Compound; Symmetry; System; Theory; Result; experiment
Al3In2As5; Imm2; -; DFT (r2SCAN); ΔE_f -0.53 eV per atom; -
LaYO₂H₂; P4̄m2, #115; -; DFT (r2SCAN); volume 13.7 A^3/atom; -
BeZn₂S₃; Imm2, #44; -; DFT (PBEsol); bulk modulus K 84 GPa; -
PdNiTe₄; P2/m, #10; shear strain of +2.25% between the [001] and [010] directions; HSE06+D3(BJ); lowest Γ-point phonon frequency excluding acoustic modes (imaginary reported as negative) 72.64 cm^-1; -
InGaN₂; R3̄m, #166; under biaxial strain of +1.6% in the (101̄0) plane, other dimensions fixed; DFT-LDA; calculated band gap E_g 0.18 eV; In0.5Ga0.5N (alloy, wurtzite, P63mc): band gap 1.75 eV (film, 295 K, optical absorption)
MoNi2; Fd-3m; -; vdW-DF; bulk modulus K 204 GPa; -
Ru₂N; P6₃/mmc, #194; -; HSEsol; volume 10.5 A^3/atom; -
ZnIn₃PTe₂Se₂; P1, #1; -; PET-MAD-S 1.6 (machine-learned potential); volume 29.6 A^3/atom; -
HgSc₂SeTe₃; P1, #1; -; revM06; calculated smallest direct gap 3.725 eV; -
TiMoPtNi; Pmmm; -; PET-OMat-S (machine-learned potential); lowest Γ-point phonon frequency excluding acoustic modes (imaginary reported as negative) 108.2 cm^-1; -
ScZrSnN; P-3m1; on the lattice of ScTiSnN; r2SCAN+SOC; average DOS within approximately ±0.2 eV of the Fermi level 0.303 states/eV per atom; -
SrCaO₂; I4₁/amd, #141; +3% [110] uniaxial strain, lateral dimensions fixed; MACE-MPA-0 (machine-learned potential); "strain energy 7.193 meV per atom; uniaxial stress σ (positive in tension) 4.701 GPa"; -